DFT results

GLLB-SC run on Al2SSe2 [Cc] finished: calculated min. direct gap = 4.810 eV
r²SCAN run on PbCd2Se3 [P3m1, #156] finished: calculated min. direct gap = 1.455 eV
r²SCAN run on CsAlS2 [C2/c], on the lattice of CsAlSe2 finished: calculated min. direct gap = 3.718 eV
B3PW91 run on Sc3Al2N5 [I-4m2], on the lattice of Sc3Ga2N5 finished: calculated min. direct gap = 3.664 eV
r2SCAN+rVV10 run on C16H11BrO [P21/c], at 0.5 GPa finished: calculated min. direct gap = 2.009 eV
SCAN0 run on MgCd5SeTe5 [P3m1, #156], same cell size and shape as MgZn5SeTe5 finished: calculated min. direct gap = 2.778 eV
HSE06 run on In2Al2PAs3 [Cmm2], +3% biaxial strain in the (001) plane, other dimensions held finished: calculated min. direct gap = 1.325 eV, strain energy = 20.49 meV atom⁻¹, average in-plane stress (tensile positive) = 4.163 GPa
LDA run on C6H8Al2O4 [P-1], at 3 GPa finished: calculated min. direct gap = 3.203 eV
HSE06+D3(BJ) run on C6H2B2Cl2Se4 [P-1, #2], biaxially strained by -1% in the (001) plane finished: calculated min. direct gap = 3.893 eV
LDA (VWN) run on Ga2AlN2P [Imm2, #44], biaxially strained by +0.5% in the (010) plane (remark: doubtful: the gap is so narrow that the bands may be crossed or inverted) finished: calculated min. direct gap = 0.253 eV
HSE06+D3 run on NO2 [P-1] finished: calculated min. direct gap = 4.327 eV
HSE06+D3 run on BaPdCl6 [R-3m, #166] finished: calculated min. direct gap = 1.936 eV
HSE06+D3 run on Ne [Fm-3m, #225] (remark: doubtful: the pseudopotential, basis or grid may have caused an error) finished: calculated min. direct gap = 14.71 eV, harmonic mean of the directional hole effective masses = 5.473 m0, G_Hill = 2.28 GPa, Young's modulus (Voigt–Reuss–Hill average) = 5.94 GPa, elastic constant C11 = 6.92 GPa, elastic constant C12 = 4.02 GPa [measured: Ne (Fm-3m): band gap 21.58 eV (at an unstated temperature, by optical transmission, on a film)]
r²SCAN run on InAl5SbAs5 [Pmm2, #25] finished: calculated min. direct gap = 1.096 eV
PBEsol run on Cu2GaAlS4 [I-4, #82], +3% strain applied along the [110] axis finished: calculated min. direct gap = 1.179 eV
mBJ run on rhombohedral perovskite LaCrO3, +3% biaxial (10-10) strain at constant perpendicular cell length finished: calculated min. direct gap = 3.127 eV [measured: unstrained LaCrO3 (Pnma): band gap 3.21 eV (powder)]